Simulation summary

DFT-PBEsol predicts that KLiCdSe2 (space group I-4m2) has an elastic constant C13 of 11.83 GPa, an elastic constant C33 of 42.32 GPa, an elastic constant C44 of 4.34 GPa and a Poisson's ratio (Hill average) of 0.316.
DFT-PBEsol gives TeSO6 (space group R-3) (remark: without LO-TO splitting) a highest zone-center phonon of 773 cm⁻¹.
DFT (LDA) gives Hf2N2O (space group I4/mmm, #139) a computed smallest direct gap of 2.107 eV.
DFT-PBEsol gives NiFeMn2 (space group Pmm2, #25) (pressurized to 4 GPa) a volume of 10.0 Å³ per atom.
r2SCAN+D3(BJ) gives TlHgF6 (space group P-1, #2) a volume of 15.4 Å³ per atom.
ωB97X predicts that CdZnLa2Cs2Se6 (space group Amm2, #38) has a computed band gap of 7.61 eV.
RS-DDH+SOC predicts that TiLi2Na2O4 (space group C2/m, #12) (lattice parameters set to Na2Li2HfO4 values) has a computed band gap of 5.37 eV.
DFT-PBEsol gives Ca2CdAl7 (space group P4mm) a phonon-limited resistivity at 300 K of 22.0 μΩ cm.
DFT (LDA) gives KInS2 (space group R-3m) a formation energy of -1.05 eV per atom.
DFT-r2SCAN gives VNa2KO4 (space group I-42m, #121) (pressurized to 7.5 GPa) a lowest optical phonon at the zone centre (negative if imaginary) of 145.7 cm⁻¹.
DFT-HSE06 gives Zn2Cd4SeS3Te2 (space group C2, #5) ((001) biaxial strain, ε_∥ = -4.5%, ε_⊥ = 0) a computed smallest direct gap of 1.755 eV, an energy relative to the unstrained cell of 43.52 meV/atom and a mean in-plane stress, positive in tension of -6.330 GPa.
DFT-PBEsol predicts that ordered Nb0.75Ta0.25 (space group Fm-3m, #225) has a phonon-limited resistivity at 300 K of 15.4 μΩ cm.
DFT-HSE06 gives ZnRbSb (space group P63/mmc, #194) (lattice parameters set to KZnSb values) a computed band gap of 1.33 eV.
HSE12 gives BiYNa2O4 (space group P2/m, #10) (pressurized to 7.5 GPa) a volume of 13.3 Å³ per atom.
revTPSS gives fluorite-type In2Au (uniaxial [110] strain of -0.75%) a computed band gap of 0.00 eV. Measurements on unstrained In2Au (Fm-3m) find a band gap of 0 eV (a metal, no gap).
DFT-r2SCAN predicts that Cs2SeI4 (space group I4/mmm, #139) (biaxial ε_∥ = -1.2%, (001) plane) has an energy relative to the unstrained cell of 0.624 meV/atom and a mean in-plane stress, positive in tension of -0.166 GPa.
r2SCAN-L predicts that ZnAgPdBa (space group R3m, #160) has a volume of 25.1 Å³ per atom.
DFT-r2SCAN gives Ni2LuSi2 (space group I4/mmm, #139) a formation energy of -0.85 eV per atom.
PET-OMAD-S (machine-learned potential) predicts that Au2AgTeSe3I (space group Cm, #8) (uniaxial [001] strain of -1.5%) (remark: without LO-TO splitting) has a highest zone-center phonon of 217 cm⁻¹.
PET-OMAD-S (machine-learned potential) gives ZnBaOTe (space group P63mc, #186) a shear modulus (Hill average) of 23.08 GPa, a Young's modulus (Hill average) of 59.17 GPa, an elastic constant C11 of 83.67 GPa, an elastic constant C12 of 39.21 GPa, an elastic constant C13 of 25.68 GPa and an elastic constant C33 of 65.02 GPa.
DFT (LDA) gives ScNbO4 (space group Pnc2) (on the lattice of AlNbO4) a computed band gap of 3.09 eV. Experimentally, unstrained ScNbO4 (monoclinic wolframite-type, P2/c) has a band gap of 4.8 eV (powder, UV-vis diffuse reflectance).
DFT-HSE06 predicts that LaNi2Si2 (space group I4/mmm) (remark: without LO-TO splitting) has a highest zone-center phonon of 325 cm⁻¹.
DFT-PBEsol gives Cu4Ti3 (space group I4/mmm, #139) (biaxial ε_∥ = +1%, (001) plane) a magnetic moment of 0.04 μB per atom.
SevenNet-l3i5 (machine-learned potential) predicts that Hf2MnRh (space group P4/mmm) (-1.6% uniaxial strain along [110]) (remark: without LO-TO splitting) has a highest zone-center phonon of 193 cm⁻¹.
vdW-DF-cx predicts that B2 CuPd has a computed band gap of 0.00 eV. When it is measured, the band gap is 0 eV (metallic, no gap).
DFT-r2SCAN predicts that Cd4Mg3S5Se2 (space group R3m, #160) has a formation energy of -1.13 eV per atom.
PET-OMAD-S (machine-learned potential) predicts that PbSn3Ge2Si2 (space group C2, #5) has a volume of 28.1 Å³ per atom.
DFT-PBEsol predicts that InYAgNaI6 (space group R3, #146) (biaxial ε_∥ = +1%, (0001) plane) (remark: without LO-TO splitting) has a highest zone-center phonon of 157 cm⁻¹.
DFT-r2SCAN predicts that Pb4SSeTe2 (space group R3m, #160) has a hole mass (harmonic mean over directions) of 0.888 m_e.
B3PW91 gives KSbO2 (space group C2/c, #15) a volume of 19.9 Å³ per atom.
optB88-vdW gives CuAg2SbS4 (space group I-4, #82) a volume of 22.9 Å³ per atom.
DFT-PBEsol gives SnTiSc2O7 (space group Cm, #8) a shear modulus (Hill average) of 43.28 GPa, a Young's modulus (Hill average) of 116.7 GPa, a Poisson's ratio (Hill average) of 0.349, a longitudinal speed of sound in a polycrystal of 6.763 km/s and a transverse speed of sound in a polycrystal of 3.261 km/s.